DFT results

Fe2N (P-31m); GGA-PBEsol; magnetic moment 0.9 μB per atom [expt.: Fe2N (ζ, Pbcn): saturation moment per atom = 0.033 μB (0 K)]
FeNbSe4 (P-6m2), +2.4% biaxial strain in the (0001) plane; rev-vdW-DF2; magnetic moment 0.3 μB per atom
Fe2ScIn3S8 (R-3m); RPBE; magnetic moment 0.6 μB per atom
CuFe7C2 (P4/mmm); GGA-PBE; magnetic moment 1.3 μB per atom
MnFe2Ni5 (C222), under biaxial strain of +2% in the (001) plane; GGA-PBEsol; magnetic moment 1.5 μB per atom
NaNiO2 (P63/mmc); RPBE; magnetic moment 0.2 μB per atom
Mn2AlO4 (Imma), under biaxial strain of +1.5% in the (001) plane; GGA-PBE; magnetic moment 0.0 μB per atom
CoFe (Cmmm), biaxially strained by -3% in the (001) plane, cell otherwise fixed; GGA-PBEsol; magnetic moment 2.1 μB per atom [expt.: unstrained Fe0.5Co0.5 (Pm-3m): saturation moment per atom = 2.42 μB (magnetization)]
Cr2WMoN4 (Pmm2); WC; magnetic moment 0.2 μB per atom
Sr2RuNbO6 (I4/m), under biaxial strain of -0.5% in the (001) plane; GGA-PBEsol; magnetic moment 0.1 μB per atom
SrRu2HfO6 (R32), keeping the SrAl2HfO6 lattice; DFT-LDA; magnetic moment 0.0 μB per atom
MnS (R-3m), under biaxial strain of -3.6% in the (0001) plane; GGA-PBEsol; magnetic moment 0.0 μB per atom